How well do first-principles methods describe monoclinic Ni3Se4?

Volume. Measurements give 16.79 Å³/atom (diffraction). Calculations give 16.68 Å³/atom with r²SCAN+rVV10, 15.97 Å³/atom with DFT (PBEsol), 16.77 Å³/atom with PET-OMat-S (machine-learned potential), 15.97 Å³/atom with PET-OMAD-S (machine-learned potential), 17.28 Å³/atom with PW91, 16.97 Å³/atom with MACE-MPA-0 (machine-learned potential), 16.86 Å³/atom with DFT (PBE), 16.44 Å³/atom with HSE06 hybrid DFT, 16.72 Å³/atom with HSE12s, 18.85 Å³/atom with BLYP, 15.55 Å³/atom with DFT-LDA, 16.62 Å³/atom with r2SCAN meta-GGA, 16.76 Å³/atom with SevenNet-l3i5 (machine-learned potential) and 16.87 Å³/atom with SevenNet-0 (machine-learned potential).

Density. Measurements give 6.88 g/cm³ (wilkmanite). Calculations give 7.304 g/cm³ with DFT (PBEsol), 6.99 g/cm³ with r²SCAN+rVV10, 6.87 g/cm³ with r2SCAN meta-GGA and 6.923 g/cm³ with DFT (PBE).

Band gap. In the lab it is 0 eV (metallic, no gap). Calculations give 0.00 eV with DFT (PBEsol), 0.00 eV with HSE12s, 0.00 eV with SG4, 0.00 eV with DFT (PBE), 0.00 eV with r²SCAN+rVV10, 0.00 eV with PBEsol+DMFT, 0.00 eV with DFT-LDA, 0.00 eV with LAK, 0.00 eV with HSE06 hybrid DFT, 0.00 eV with revTPSS, 0.00 eV with r2SCAN meta-GGA, 0.00 eV with BLYP and 0.00 eV with PW91.